Calculated properties

| formula | symmetry | case | theory | remark | result | experiment |
|---|---|---|---|---|---|---|
| Mg-Gd-In compound MgGdIn | P6̄2m | neutral interstitial Ar atom, 27 atoms/cell | r2SCAN | - | net spin moment of the cell 65.15 μB; largest spin moment on one atom 6.913 μB | - |
| chromium sulfide (Cr₅S₈) | C2/m | S-site O (site 2 of 3), site fraction 1/16 | r2SCAN | not the ground state | lattice constant a 11.21 Å; lattice constant b 6.828 Å; lattice constant c 8.013 Å; mean distance from the doped site to its 3 nearest neighbours 1.934 Å; change in volume per atom -1.508 % | - |
| silver titanium hafnium sulfide (Ag₂Ti₂HfS₆) | P3̄1m | Ti-site Mg, dopant: Mg, 25% | SCAN | - | density of states within about 0.4 eV of the Fermi level 0.445 states/eV per atom | - |
| La-Y-In compound LaY₃In₂ | - | (110)-oriented film, ~9 Å slab cut parallel to {10-10} of the hexagonal parent structure, with Pb occupying the outermost In sites | PBEsol | - | mean distance to the nearest neighbour 3.079 Å; height between the outermost atoms 7.677 Å; distance from a replaced site to the nearest atom of the rest of the film 3.098 Å | - |
| Ru-Fe-Ir compound Ru₄FeIr₄ | I4/mmm | (100) facet, slab thickness = 8.0 Å | r2SCAN | - | net moment 0.44 μB/atom | - |
| Al2 Ga1 P2 Sb1 | Imm2 | neutral antisite Sb on the Ga sublattice, relative to the pure elements, supercell of 30 atoms | LDA | doubtful: it includes the strain energy of another functional's geometry | defect formation energy 1.86 eV | - |
| Hf-Ir-Pt compound Hf₆IrPt | Pm3̄ | - | PBEsol | - | density of states within about 0.4 eV of the Fermi level 1.052 states/eV per atom; energy of mixing from Hf3Pt and Hf3Ir in the Pm-3n structure 2.059 meV/atom | - |
| zircon scandium vanadate | - | - | TM | - | volume 11.9 Å³/atom | volume 11.72 Å³/atom (diffraction) |
| strontium silver chromium telluride (SrAgCrTe₃) | P2₁/m | (010) facet, slab thickness = 8.4 Å | PBEsol+U | - | largest spin moment on one atom 3.764 μB | - |
| Ta-Cu compound TaCu₅ | P4/mmm | (101) facet, slab thickness = 10.5 Å | r2SCAN | - | density of states within about 0.2 eV of the Fermi level 0.437 states/eV per atom | - |
| indium gallium aluminum antimonide (InGa₃Al₃Sb₇) | P1 | neutral vacant Al site (site 3 of 3), 28 atoms/cell | r2SCAN | - | mean outward shift of the defect site's first shell of neighbours -0.284 Å; largest shift of a host atom 0.596 Å | - |
| Ru-Zn-Al compound Ru₂ZnAl₃ | P4/mmm | (101) facet, slab thickness = 5.8 Å | HISS+SOC | - | density of states within about 0.2 eV of the Fermi level 0.377 states/eV per atom | - |
| CsPSSe2 | Immm | - | r2SCAN | - | hole mass (harmonic mean over directions) 1.005 m_e | - |
| As2 Se3 Si1 Y6 | C2/m | neutral vacant As site, 36 atoms/cell | r2SCAN | - | density of states within about 0.4 eV of the Fermi level 0.313 states/eV per atom | - |
| Sb3 Sc1 Se4 Te2 | Pm | - | r²SCAN+D3(BJ) | - | hole mass (harmonic mean over directions) 0.216 m_e | - |
| Cd3ZnS3Te | P1 | neutral Zn vacancy (next to 4 S), 32-atom cell | HSE06 | - | calculated widest gap near the Fermi level 1.735 eV; calculated gap between filled and empty levels 0.000 eV | - |
| (100)-oriented B1 La1 S3 surface | P2₁/m | slab thickness = 5.0 Å | LAK | doubtful: it includes the strain energy of another functional's geometry | surface energy 0.25 J/m2 | - |
| Hg2 Se3 Te1 Zn2 | P4̄m2 | - | r²SCAN+rVV10 | - | calculated gap between filled and empty levels 0.082 eV | - |
| C1 N1 Nb2 | Cmc2₁ | neutral vacant Nb site, 32 atoms/cell | HSE06 | - | density of states within about 0.4 eV of the Fermi level 0.351 states/eV per atom | - |
| Ca-Mg compound Ca₅Mg | P4/mmm | - | MEAM (force field) | - | shear modulus (Hill average) 9.95 GPa; Young's modulus (Hill average) 25.78 GPa; elastic constant C11 36.16 GPa; elastic constant C12 12.01 GPa; elastic constant C13 16.02 GPa; elastic constant C33 28.44 GPa | - |
| Ba-Sr-Ca compound Ba₂SrCa | P4mm | neutral antisite Ba on the Ca sublattice, relative to the pure elements, supercell of 32 atoms | r²SCAN+SOC | doubtful: it includes the strain energy of another functional's geometry | defect formation energy 0.05 eV | - |
| In2Ga2PSb3 | P3m1 | - | r²SCAN+D3(BJ)-ATM | - | energy of formation -0.21 eV/atom | - |
| Hf3 Se6 Te2 Ti1 | P2/m | Se-site I (next to 3 Hf), site fraction 1/24 | HSE12s | - | density of states within about 0.4 eV of the Fermi level 0.236 states/eV per atom | - |
| chromium palladium oxide (CrPd₂O₆) | C2/m | isolated sheet, 1 monolayer | N12 | doubtful: it includes the strain energy of another functional's geometry | energy of formation -0.69 eV/atom | - |
| Ta-W-Mo compound Ta₃W₃Mo₂ | P1̄ | neutral antisite Mo on the Ta sublattice (next to 2 Mo and 6 W), 32 atoms/cell | r2SCAN | - | density of states within about 0.4 eV of the Fermi level 0.469 states/eV per atom | - |
| α-silicon nitride | P31c | Si-site Te (site 2 of 2), site fraction 1/12 | HSE06 | doubtful: it includes the strain energy of another functional's geometry | substitution energy 8.57 eV | - |
| barium magnesium platinum silicide (BaMg₂PtSi) | I4mm | - | r2SCAN | - | lattice constant a 4.572 Å; lattice constant c 11.21 Å | - |
| strontium lead fluoride (SrPb₂F₆) | Immm | (001) facet, slab thickness = 12.4 Å | r²SCAN+rVV10+SOC | - | surface energy 0.42 J/m2 | - |
| Pd-Cu-Zn compound PdCu₂Zn₃ | P4/mmm | - | PET-OMat-S (machine-learned potential) | - | volume 13.5 Å³/atom | - |
| As5 In7 Sb2 | C2/m | - | HSE06 | - | density of states within about 0.4 eV of the Fermi level 0.449 states/eV per atom | - |
| Nb-Rh-Pt compound NbRhPt₃ | Cmcm | - | optB86b-vdW | - | density of states within about 0.2 eV of the Fermi level 0.816 states/eV per atom | - |
| Pd-Cu-Bi compound Pd₁₄CuBi | Amm2 | neutral antisite Cu on the Pd sublattice (site 1 of 7), 32 atoms/cell | r2SCAN | - | density of states within about 0.4 eV of the Fermi level 1.229 states/eV per atom | - |